Nb3Pd2Pt6Au (C2/m) by r2SCAN => shear modulus 86 GPa, Young's modulus 230 GPa
Sc2Nb3Si4 (Pnma) by r2SCAN => density 5.28 g/cm³, energy above competing phases -81 meV/atom, cohesive energy 5.98 eV/atom, states at Fermi level 0.33 per eV per atom
Ba2PbHfO6 (Fm-3m) by r2SCAN => shear modulus 86 GPa, Young's modulus 215 GPa
ZnBe2S3 (P31), (10-10) surface plane by r2SCAN => surface energy 0.56 J/m²
V3O6(AsO4) (P-4m2), (001) surface plane by r2SCAN+rVV10 => surface energy 0.20 J/m²
Ti8C3N4 (P4332) by r2SCAN => bulk modulus 238 GPa
Pd15PtGe5Te6 (Cm), (001) surface plane by r2SCAN => surface energy 0.38 J/m²
TaNi2SbTe2 (P21/m) by r2SCAN+rVV10 => calculated band gap 0.00 eV
Li18(AsO5)(AsO4)5 (P1) by r2SCAN+rVV10 => energy of formation -2.03 eV per atom
Co3PtN (Cmcm) by r2SCAN => density 11.39 g/cm³, energy above competing phases 217 meV/atom, cohesive energy 4.81 eV/atom, states at Fermi level 0.57 per eV per atom
CsCl-type RuSi (Pm-3m), (211) surface by r2SCAN => work function 4.83 eV
LuSeI (Pmmn) by HSE06 => calculated band gap 3.20 eV
PbBr2 (Pca21) by HSE06+D3 => calculated least direct gap 3.61 eV, calculated band gap with spin-orbit coupling 2.67 eV, density 6.35 g/cm³, energy above competing phases 17 meV/atom [expt.: PbBr2 (Pnma): band gap 4.23 eV (from exciton spectrum), band gap 4.1 eV (8 K, two-photon excitation spectroscopy), density 6.66 g/cm³ (298 K)]
CsNb5O13 (P21/m) by r2SCAN => bulk modulus 40 GPa
Cu4GeO6 (C2) by r2SCAN+U+rVV10 => barrier to sliding 2.88 meV/Å², barrier to sliding, at the harder gap if there are two 2.88 meV/Å²
YAu3 (Cmcm), (001) surface plane by r2SCAN => work function 4.51 eV
KCuZnTiS4 (Ama2) by r2SCAN => shear modulus 11 GPa, Young's modulus 28 GPa
Li2Ca2MgSiN4 (C2/m) by r2SCAN => energy of formation -1.06 eV per atom
Li4MgGa2SnO8 (P43) by r2SCAN => bulk modulus 132 GPa
α-copper gallium oxide by HSE06 => calculated band gap 2.42 eV [expt.: band gap 2.55 eV (powder, optical absorption)]
Na5TlCo2Hf2V6O24 (C2/c) by r2SCAN+U (remark: the magnetic order is undecided) => largest atomic moment 2.61 μB, magnetisation 0.14 T, lead of parallel spins over the best other order 0.0 meV per magnetic atom
PdAuBe2 (Fm-3m), (110) surface, sites: 2 by the study of adsorption in the RPA (on RPBE's orbitals and structures) => energy of H on one atom less that at its best other site, in the RPA 0.08 eV
VPt3 (Pm-3m), no spin by r2SCAN => volume 14.7 Å³ per atom [expt.: VPt3 (Pm-3m): volume 14.59 Å³/atom (diffraction)]
KB5C (P31) by r2SCAN+rVV10 => net moment 0.00 μB per atom
LiAlSi2As4 (Pc) by r2SCAN => energy of formation -0.36 eV per atom
Ba3Sn2Te6 (R-3c) by HSE06 => calculated least direct gap 1.45 eV, calculated band gap with spin-orbit coupling 1.30 eV, density 5.25 g/cm³, energy above competing phases 28 meV/atom
TaFeGe (F-43m) by r2SCAN => energy of formation -0.13 eV per atom
SrMgCdP2 (P21/c) by HSE06 with spin-orbit coupling => calculated band gap 1.90 eV
InAlP2 (Pna21), (110) surface plane by r2SCAN => surface energy 0.78 J/m²
Pd2GaSn3 (R-3m) by r2SCAN => shear modulus 23 GPa, Young's modulus 63 GPa
LaYS4 (P21) by HSE06 => calculated band gap 1.05 eV
Ir4Cu (P-3m1) by r2SCAN => energy of formation 0.08 eV per atom